Computed values

When NaH (Fm-3m) is calculated with r2SCAN, the calculated energy band gap is 4.4 eV.

When CsYSe4 (P4/nbm) is calculated with DD-RSH-CAM with spin-orbit coupling, the calculated energy band gap is 1.6 eV.

We ran HSE06 on brownmillerite dicalcium aluminate and found that its calculated energy band gap is 5.3 eV.

We ran HSE06 on CrVO4-type VPO4 (Cmcm) and found that its calculated energy band gap is 3.2 eV.

When Ti2SnSi3 (C2221) is calculated with r2SCAN, the calculated energy band gap is 0.0 eV.

When Sb16Se21S3 (P-1) is calculated with HSE06+D3, the calculated energy band gap is 1.4 eV.

When Ag16Ga8B8TeSe31 (#1) is calculated with HSE06, the calculated energy band gap is 1.9 eV.

We ran DD-r2SCANH with spin-orbit coupling on SrBi2Nb2O9 (Cmc21) and found that its calculated energy band gap is 4.2 eV. Measurements on it find a band gap of 3.43 eV (powder, UV-visible absorption edge).

When BaGeSi3O9 (P-6c2) is calculated with HSE06, the calculated energy band gap is 6.1 eV.

When ZnInAlO4 (#63) is calculated with G0W0 with spin-orbit coupling, the calculated energy band gap is 4.0 eV.

When MnGa7Ta8F48 (#1) is calculated with HSE06, the calculated energy band gap is 1.7 eV.

We ran HSE06 on Ba24Bi15O60(PO4) (#160) and found that its calculated energy band gap is 2.8 eV.

We ran r2SCAN on LiBiS2 (#166) and found that its calculated energy band gap is 1.8 eV.

When CeRuSn (C2/m) is calculated with r2SCAN+rVV10, the calculated energy band gap is 0.0 eV.

We ran r2SCAN on Ag3In2 (P-3m1) and found that its calculated energy band gap is 0.0 eV.

We ran HSE06 on PbBi4Te7 (#164) and found that its calculated energy band gap is 0.7 eV. In experiments on it, the band gap is 0.2 eV.

We ran HSEsol on Hf3SnO8 (P1) and found that its calculated energy band gap is 5.3 eV.

When Bi8InIr7O32 (#1) is calculated with r2SCANh, the calculated energy band gap is 0.0 eV.

We ran HSE06 on Te2Se (#186) and found that its calculated energy band gap is 0.8 eV.

When K2HfO3 (P63/mcm) is calculated with r2SCAN+rVV10, the calculated energy band gap is 4.9 eV.

When NaCa3RuO6 (R-3c) is calculated with HSE06, the calculated energy band gap is 2.8 eV.

When OsGe (#198) is calculated with HSE06, the calculated energy band gap is 0.9 eV.

We ran r2SCAN on Ti4CuO2 (#63) and found that its calculated energy band gap is 0.0 eV.

When Sn4SeBr6 (#8) is calculated with HSE06, the calculated energy band gap is 2.3 eV.

We ran HSE06 on ZnAs2 (I4122) and found that its calculated energy band gap is 1.1 eV. When ZnAs2 (P21/c) is measured, the band gap is 0.9 eV (298 K).

When Ba2BiSbO6 (#148) is calculated with HSE06, the calculated energy band gap is 2.9 eV.

When Ag8BiCd16Ga7S32 (#8) is calculated with r2SCANh, the calculated energy band gap is 1.9 eV.

We ran r2SCANh on Bi24InGa7O48 (#8) and found that its calculated energy band gap is 3.7 eV.

When In2TeSe4 (#87) is calculated with G0W0 with spin-orbit coupling, the calculated energy band gap is 2.3 eV.

When Gd3Te4 (I-43d) is calculated with HSE06, the calculated energy band gap is 0.0 eV.

We ran HSE06 on vacancy-ordered double perovskite rubidium hafnium chloride and found that its calculated energy band gap is 5.4 eV.

We ran G0W0 with spin-orbit coupling on NaLi2Sb (#225) and found that its calculated energy band gap is 1.6 eV.